Simulation summary

According to PET-MAD-S 1.6 (machine-learned potential), C15 TaV2 (Fd-3m) has a polycrystalline shear modulus in the Voigt-Reuss-Hill approximation of 78.61 GPa, an E_VRH of 204.5 GPa, an elastic tensor component C11 of 293.1 GPa, an elastic tensor component C12 of 110.1 GPa, an elastic tensor component C44 of 71.02 GPa and a νH of 0.301. As measured, it has a shear modulus of 47.8 GPa (10 K, resonant ultrasound spectroscopy) and a Poisson's ratio of 0.375 (300 K, resonant ultrasound spectroscopy). As measured, TaV2 (alloy, Im-3m) has a Young's modulus of 143.8 GPa (295 K, resonant ultrasound spectroscopy).
According to PET-OMAD-S (machine-learned potential), ordered In₀.₇₅Al₀.₂₅Sb (P-4m2, #115) has a polycrystalline shear modulus in the Voigt-Reuss-Hill approximation of 21.26 GPa, an E_VRH of 54.76 GPa, an elastic tensor component C11 of 74.78 GPa, an elastic tensor component C12 of 17.12 GPa, an elastic tensor component C13 of 35.18 GPa and an elastic tensor component C33 of 62.66 GPa.
At the PET-OMAD-S (machine-learned potential) level, Al₅NbTaTi (P4/mmm, #123) shows a polycrystalline shear modulus in the Voigt-Reuss-Hill approximation of 70.17 GPa, an E_VRH of 176.2 GPa, an elastic tensor component C11 of 175.7 GPa, an elastic tensor component C12 of 114.1 GPa, an elastic tensor component C13 of 73.68 GPa and an elastic tensor component C33 of 205.9 GPa.
At the DFT (PBEsol) level, antifluorite sodium sulfide ((001)-plane biaxial strain: -2%) shows a polycrystalline shear modulus in the Voigt-Reuss-Hill approximation of 18.92 GPa, an E_VRH of 47.76 GPa, a strain-induced change in total energy of 4.033 meV atom⁻¹, a mean biaxial stress (tension positive) of -1.308 GPa and a νH of 0.262.
According to DFT (PBEsol), wurtzite gallium nitride (P6₃mc, #186) has a polycrystalline shear modulus in the Voigt-Reuss-Hill approximation of 108.2 GPa, an E_VRH of 272.4 GPa, an elastic tensor component C11 of 346.1 GPa, an elastic tensor component C12 of 127.4 GPa and an elastic tensor component C13 of 91.63 GPa. When it is measured, the shear modulus is 123 GPa (isotropic average of measured elastic constants), the Young's modulus is 294 GPa, the C11 is 377 GPa (hexagonal, single crystal), the C12 is 145 GPa (298 K) and the C13 is 106 GPa (wurtzite, single crystal, bulk).
According to DFT (PBEsol), AlBN₂ (R3m, #160) has a polycrystalline shear modulus in the Voigt-Reuss-Hill approximation of 141.5 GPa, an E_VRH of 357.9 GPa, an elastic tensor component C11 of 435.1 GPa, an elastic tensor component C12 of 174.6 GPa and an elastic tensor component C13 of 100.6 GPa.
At the PBEsol+D3(BJ) level, ordered K₂Te₀.₇₅Se₀.₂₅ (Pm-3m, #221) shows a polycrystalline shear modulus in the Voigt-Reuss-Hill approximation of 7.80 GPa, an E_VRH of 20.83 GPa, a maximum phonon frequency at Γ (simulation cell) of 162.5 cm⁻¹, an energy relative to the composition-weighted average of K₂Te and K₂Se in their Fm-3m forms of 6.051 meV atom⁻¹, a νH of 0.335 and a longitudinal sound velocity vl (polycrystalline) of 3.398 km/s.
At the DFT (PBEsol) level, wurtzite silicon carbide ((10-10)-plane biaxial strain: +3%) shows a polycrystalline shear modulus in the Voigt-Reuss-Hill approximation of 175.3 GPa, an E_VRH of 397.6 GPa, a strain-induced change in total energy of 29.99 meV atom⁻¹, a mean biaxial stress (tension positive) of 14.99 GPa and a νH of 0.134. In the lab, unstrained SiC (α, P63mc) shows a shear modulus of 191 GPa (polycrystal, dynamic resonance), a Young's modulus of 414 GPa (ceramic) and a Poisson's ratio of 0.14.
According to DFT (PBEsol), ZnKAs (P6₃/mmc, #194) has a polycrystalline shear modulus in the Voigt-Reuss-Hill approximation of 24.96 GPa, an E_VRH of 60.63 GPa, an elastic tensor component C11 of 108.4 GPa, an elastic tensor component C12 of 32.13 GPa and an elastic tensor component C13 of 9.38 GPa.
At the DFT (PBEsol) level, rock-salt silver bromide (under 8 GPa) shows a polycrystalline shear modulus in the Voigt-Reuss-Hill approximation of 12.51 GPa, an E_VRH of 35.92 GPa, an elastic tensor component C11 of 154.9 GPa, an elastic tensor component C12 of 61.73 GPa and an elastic tensor component C44 of 2.90 GPa. Experimentally, AgBr (Fm-3m) at ambient pressure has a Young's modulus of 24.7 GPa and a C44 of 7.65 GPa (195 K). Experimentally, AgBr (cubic, Fm-3m) at ambient pressure has a C12 of 32.8 GPa (single crystal, 298 K). Experimentally, AgBr (rock salt, Fm-3m) at ambient pressure has a shear modulus of 8.89 GPa (298 K, Hill average of single-crystal constants, ultrasonic pulse) and a C11 of 56.2 GPa (single crystal).
According to DFT (PBEsol), SiGe7 (P-43m) has a polycrystalline shear modulus in the Voigt-Reuss-Hill approximation of 50.86 GPa, an E_VRH of 123.2 GPa, a maximum phonon frequency at Γ (simulation cell) of 377.4 cm⁻¹, an enthalpy of mixing ΔH_mix with respect to pure Fd-3m germanium and Fd-3m silicon of 6.281 meV atom⁻¹, a νH of 0.211 and a Vickers hardness predicted by an empirical model of 7.681 GPa.
According to PET-OMAD-S (machine-learned potential), ordered Zr₀.₂₅Hf₀.₇₅N (Pm-3m, #221) has a polycrystalline shear modulus in the Voigt-Reuss-Hill approximation of 154.4 GPa, an E_VRH of 387.4 GPa, an elastic tensor component C11 of 575.9 GPa, an elastic tensor component C12 of 106.7 GPa, an elastic tensor component C44 of 116.0 GPa and a νH of 0.255.
According to PET-OMAD-S (machine-learned potential), ordered LiBr₀.₂₅Cl₀.₇₅ (Pm-3m, #221) has a polycrystalline shear modulus in the Voigt-Reuss-Hill approximation of 21.53 GPa, an E_VRH of 53.34 GPa, a maximum phonon frequency at Γ (simulation cell) of 299.7 cm⁻¹, an energy relative to the composition-weighted average of LiCl and LiBr in their Fm-3m forms of 12.18 meV atom⁻¹, a νH of 0.239 and a longitudinal sound velocity vl (polycrystalline) of 4.932 km/s.
At the DFT-LDA level, ordered PbTe₀.₂₅Se₀.₇₅ (Pm-3m, #221) shows a polycrystalline shear modulus in the Voigt-Reuss-Hill approximation of 30.82 GPa, an E_VRH of 78.54 GPa, a maximum phonon frequency at Γ (simulation cell) of 116.3 cm⁻¹, an energy relative to the composition-weighted average of PbSe and PbTe in their Fm-3m forms of 27.42 meV atom⁻¹, a νH of 0.274 and a longitudinal sound velocity vl (polycrystalline) of 3.401 km/s.
At the PET-OMat-S (machine-learned potential) level, TaZrN₂ (P-6m2, #187) shows a polycrystalline shear modulus in the Voigt-Reuss-Hill approximation of 152.6 GPa, an E_VRH of 390.0 GPa, an elastic tensor component C11 of 522.4 GPa, an elastic tensor component C12 of 177.2 GPa, an elastic tensor component C13 of 176.9 GPa and an elastic tensor component C33 of 526.0 GPa.
At the DFT (PBEsol) level, NaNCO (R3m, #160) ((0001)-plane biaxial strain: +1.2%) shows a polycrystalline shear modulus in the Voigt-Reuss-Hill approximation of 5.88 GPa, an E_VRH of 16.34 GPa, an elastic tensor component C11 of 32.69 GPa, an elastic tensor component C12 of 11.57 GPa and an elastic tensor component C13 of 18.67 GPa.
According to DFT (PBEsol), Na2O (Fm-3m) has a polycrystalline shear modulus in the Voigt-Reuss-Hill approximation of 32.10 GPa, an E_VRH of 78.92 GPa, an elastic tensor component C11 of 107.8 GPa, an elastic tensor component C12 of 18.96 GPa and an elastic tensor component C44 of 25.76 GPa.
At the PET-OMAD-S (machine-learned potential) level, L12 Pd₃Cu shows a polycrystalline shear modulus in the Voigt-Reuss-Hill approximation of 48.31 GPa, an E_VRH of 133.0 GPa, a maximum phonon frequency at Γ (simulation cell) of 238.0 cm⁻¹, an enthalpy of mixing ΔH_mix with respect to pure Fm-3m palladium and Fm-3m copper of -52.06 meV atom⁻¹, a νH of 0.377 and a longitudinal sound velocity vl (polycrystalline) of 4.608 km/s.
At the DFT (PBEsol) level, GaInN2 (R-3m) shows a polycrystalline shear modulus in the Voigt-Reuss-Hill approximation of 96.61 GPa, an E_VRH of 250.0 GPa, an elastic tensor component C11 of 337.1 GPa, an elastic tensor component C12 of 166.0 GPa and an elastic tensor component C13 of 98.31 GPa.
At the PET-OMAD-S (machine-learned potential) level, WSiC₂ (P-4m2, #115) shows a polycrystalline shear modulus in the Voigt-Reuss-Hill approximation of 23.55 GPa, an E_VRH of 68.35 GPa, an elastic tensor component C11 of 347.1 GPa, an elastic tensor component C12 of 125.7 GPa, an elastic tensor component C13 of 201.1 GPa and an elastic tensor component C33 of 370.4 GPa.
According to DFT (PBEsol), InOF (indium oxyfluoride) (R-3m, #166) has a polycrystalline shear modulus in the Voigt-Reuss-Hill approximation of 45.10 GPa, an E_VRH of 123.7 GPa, an elastic tensor component C11 of 237.8 GPa, an elastic tensor component C12 of 123.5 GPa and an elastic tensor component C13 of 137.3 GPa.
According to DFT (PBEsol), T2-Al₂MgC₂ (P-3m1, #164) (+1% strain applied along the [11-20] axis) has a polycrystalline shear modulus in the Voigt-Reuss-Hill approximation of 93.70 GPa, an E_VRH of 228.4 GPa, a strain-induced change in total energy of 0.841 meV atom⁻¹, a σ_uniaxial (tensile > 0) of 2.480 GPa and a νH of 0.219.
According to PET-OMAD-S (machine-learned potential), L12 Cu₃Pt has a polycrystalline shear modulus in the Voigt-Reuss-Hill approximation of 59.75 GPa, an E_VRH of 161.8 GPa, an elastic tensor component C11 of 226.7 GPa, an elastic tensor component C12 of 163.6 GPa, an elastic tensor component C44 of 91.42 GPa and a maximum phonon frequency at Γ (simulation cell) of 248.8 cm⁻¹.
At the EAM (force field) level, TiMo2Pt (P42/mmc) shows a polycrystalline shear modulus in the Voigt-Reuss-Hill approximation of 78.58 GPa, an E_VRH of 209.6 GPa, an elastic tensor component C11 of 348.4 GPa, an elastic tensor component C12 of 124.1 GPa, an elastic tensor component C13 of 137.1 GPa and an elastic tensor component C33 of 405.7 GPa.
At the DFT (PBEsol) level, CdSr₃O₄ (Pm-3m, #221) shows a polycrystalline shear modulus in the Voigt-Reuss-Hill approximation of 59.28 GPa, an E_VRH of 148.6 GPa, a maximum phonon frequency at Γ (simulation cell) of 330.1 cm⁻¹, a νH of 0.254, a longitudinal sound velocity vl (polycrystalline) of 5.604 km/s and a transverse sound velocity vt of the polycrystalline aggregate of 3.220 km/s.
According to DFT (PBE), CaMg3O4 (Pm-3m) has a polycrystalline shear modulus in the Voigt-Reuss-Hill approximation of 98.61 GPa, an E_VRH of 237.2 GPa, a maximum phonon frequency at Γ (simulation cell) of 555.6 cm⁻¹, a νH of 0.203, a longitudinal sound velocity vl (polycrystalline) of 8.890 km/s and a transverse sound velocity vt of the polycrystalline aggregate of 5.430 km/s.
At the PET-OMat-S (machine-learned potential) level, Ta2Mo3 (R-3m) shows a polycrystalline shear modulus in the Voigt-Reuss-Hill approximation of 88.58 GPa, an E_VRH of 235.6 GPa, an elastic tensor component C11 of 344.3 GPa, an elastic tensor component C12 of 168.5 GPa, an elastic tensor component C13 of 183.0 GPa and an elastic tensor component C33 of 316.0 GPa.
At the PET-MAD-S 1.6 (machine-learned potential) level, WVCP (R3m, #160) shows a polycrystalline shear modulus in the Voigt-Reuss-Hill approximation of 105.2 GPa, an E_VRH of 275.9 GPa, an elastic tensor component C11 of 368.9 GPa, an elastic tensor component C12 of 178.1 GPa, an elastic tensor component C13 of 177.2 GPa and an elastic tensor component C33 of 397.3 GPa.
According to PET-OMAD-S (machine-learned potential), RbAg3Br4 (Pm-3m) has a polycrystalline shear modulus in the Voigt-Reuss-Hill approximation of 9.60 GPa, an E_VRH of 26.35 GPa, a maximum phonon frequency at Γ (simulation cell) of 209.8 cm⁻¹, a νH of 0.373, a longitudinal sound velocity vl (polycrystalline) of 2.889 km/s and a transverse sound velocity vt of the polycrystalline aggregate of 1.302 km/s.
According to PET-OMAD-S (machine-learned potential), BeHgS2 (P-4m2) has a polycrystalline shear modulus in the Voigt-Reuss-Hill approximation of 31.50 GPa, an E_VRH of 82.83 GPa, a maximum phonon frequency at Γ (simulation cell) of 530.8 cm⁻¹, a νH of 0.315, a longitudinal sound velocity vl (polycrystalline) of 4.412 km/s and a transverse sound velocity vt of the polycrystalline aggregate of 2.295 km/s.
At the DFT (PBEsol) level, LaAgSb2 (P4/nmm) shows a polycrystalline shear modulus in the Voigt-Reuss-Hill approximation of 35.67 GPa, an E_VRH of 91.58 GPa, an elastic tensor component C11 of 120.8 GPa, an elastic tensor component C12 of 57.19 GPa, an elastic tensor component C13 of 53.36 GPa and an elastic tensor component C33 of 80.98 GPa.
According to SevenNet-0 (machine-learned potential), Sn₂CuAg (P-3m1, #164) has a polycrystalline shear modulus in the Voigt-Reuss-Hill approximation of 11.12 GPa, an E_VRH of 31.50 GPa, an elastic tensor component C11 of 83.21 GPa, an elastic tensor component C12 of 69.33 GPa, an elastic tensor component C13 of 47.76 GPa and an elastic tensor component C33 of 79.39 GPa.